Task: estimate the PBE result for ErCo4B4 in P42/nmc.
Answer: cell volume per atom 9.6 Å^3/atom

Task: estimate the r2SCAN+U result for MgCoO2 in R-3m.
Answer: cell volume per atom 9.5 Å^3/atom

Experiment gives BaI2 (Pnma) a volume of 42.18 Å³/atom (diffraction).
Task: estimate the PBE result for orthorhombic BaI2 in Pnma.
Answer: cell volume per atom 44.0 Å^3/atom

Task: estimate the PBE result for KGaSe2 in I-42d.
Answer: cell volume per atom 30.2 Å^3/atom